compound  space group  case  method  remark  result  expt.
CsTlIn$_{2}$ICl$_{3}$  Pm  -  GGA-PBEsol  -  arithmetic mean of the Voigt and Reuss shear moduli 3.48 GPa; modulus of elasticity (Hill average) 9.35 GPa; isotropic Poisson ratio (VRH) 0.343; longitudinal wave speed c$_{L}$ in a polycrystal 1.781 km/s; v$_{t}$ (polycrystal) 0.871 km/s  -
ScIn$_{2}$YN$_{4}$  Pmm2  -  optB88-vdW  -  conduction-band effective mass 0.25 m₀  -
Be5Fe  F-43m  -3% uniaxial strain along [001]  TM  -  mean density of states in a window of roughly ±0.2 eV centred on E$_{F}$ 0.499 states/eV per atom; spin polarization near the Fermi level -64.51 %; highest spin magnetic moment among all atomic sites 1.441 μ_B; ΔE vs. the undeformed cell 5.849 meV atom⁻¹; applied uniaxial stress (σ > 0 for tension) -7.795 GPa  -
Zr$_{2}$VSi$_{2}$  P4/mbm  -  PET-OMat-S (machine-learned potential)  -  elastic stiffness constant C$_{44}$ 120.5 GPa; isotropic Poisson ratio (VRH) 0.229; longitudinal wave speed c$_{L}$ in a polycrystal 6.894 km/s; v$_{t}$ (polycrystal) 4.087 km/s; Θ$_{D}$ (elastic) 523.2 K  -
CaAuHg$_{3}$  I4mm  -  DFT-LDA  -  mean density of states in a window of roughly ±0.2 eV centred on E$_{F}$ 0.431 states/eV per atom  -
Fe3Zn  I4/mmm  -  MACE-MPA-0 (machine-learned potential)  doubtful: it relaxed to a cell whose proportions differ from the given one's by over 8%  arithmetic mean of the Voigt and Reuss shear moduli 42.77 GPa; modulus of elasticity (Hill average) 116.6 GPa; E − E(Fm-3m) -1.54 meV atom⁻¹; isotropic Poisson ratio (VRH) 0.363  -
Mo$_{3}$S$_{4}$Se$_{2}$  Cm  under biaxial strain of -1.5% in the (001) plane  rev-vdW-DF2  -  mean atomic volume 18 A^3/atom  -
orthorhombic caesium lead bromide  Pnma  -  r²SCAN  -  conduction-band effective mass 0.71 m₀  -
NiRuF6  P312  -  HSE  -  magnetization M 0.5 μB per atom  -
CoPtPd2Si5  P3m1  +3% uniaxial strain along [0001], other dimensions held  rev-vdW-DF2  -  mean density of states in a window of roughly ±0.2 eV centred on E$_{F}$ 0.378 states/eV per atom  -
TaNbRe$_{4}$Mo$_{2}$  P-4m2  -  GGA-PBEsol  -  mean density of states in a window of roughly ±0.2 eV centred on E$_{F}$ 0.808 states/eV per atom  -
wurtzite ZnSe  P63mc  +1.5% uniaxial strain along [11-20]  SOGGA11  -  mean atomic volume 24 A^3/atom  unstrained ZnSe (P63mc): volume = 22.39 Å³/atom (diffraction)
ScBiSe$_{3}$  P-1  in the unit cell of ScBiS$_{3}$  GGA-PBEsol  -  calculated lowest direct bandgap 0.874 eV  -
CdHg$_{5}$SSe$_{5}$  P3m1  -  PET-MAD-S 1.6 (machine-learned potential)  -  formation enthalpy -0.3 eV atom⁻¹  -
TiSeTe  P2$_{1}$/m  -  r2SCAN+D3(BJ)  -  ρ 5.697 g/cc; average nearest-neighbour interatomic distance 2.613 angstrom; length of lattice vector a 6.356 angstrom; cell parameter along the b axis 3.651 angstrom; lattice constant c 6.395 angstrom; angle β between the conventional lattice vectors a and c 91.73 degrees  TiSeTe (CdI2 type, P-3m1): density = 5.79 g/cm³ (X-ray diffraction)
CuAu-ordered CuInS2  P-4m2  -  r²SCAN  -  formation enthalpy -0.6 eV atom⁻¹  CuInS2 (I-42d): formation enthalpy = -0.5744 eV/atom
yttrium orthoniobate  P-4m2  -  GGA-PBEsol  -  mean atomic volume 11 A^3/atom  YNbO4 (C2/c): volume = 12.36 Å³/atom (diffraction)
Mg5FeNi2O8  P4/mmm  -  HSE  not the ground state  formation enthalpy -2.3 eV atom⁻¹  -
Li$_{2}$MgCoN$_{2}$  R3m  -  DFT-LDA  not the ground state  magnetization M 0.3 μB per atom  -
YInCl$_{6}$  C2/m  -  rev-vdW-DF2  -  formation enthalpy -1.9 eV atom⁻¹  -
Ir$_{8}$Te$_{5}$S$_{7}$  P1  under biaxial strain of -1.2% in the (001) plane  r²SCAN  -  length of lattice vector a 6.330 angstrom; cell parameter along the b axis 6.496 angstrom; lattice constant c 9.019 angstrom; ρ 10.75 g/cc; average nearest-neighbour interatomic distance 2.425 angstrom; minimum first-shell coordination distance d$_{min}$ of Te 2.481 angstrom  -
P2TeSeS  C2/m  -  PBEsol+D3(BJ)  doubtful: it relaxed to a cell whose proportions differ from the given one's by over 8%  mean atomic volume 20 A^3/atom  -
NbRh$_{6}$Ga  P4/mmm  -  r2SCAN-L  -  mean density of states in a window of roughly ±0.2 eV centred on E$_{F}$ 0.689 states/eV per atom  -
CdBe$_{3}$Se$_{2}$Te$_{2}$  R3m  -  r²SCAN  -  mean atomic volume 23 A^3/atom  -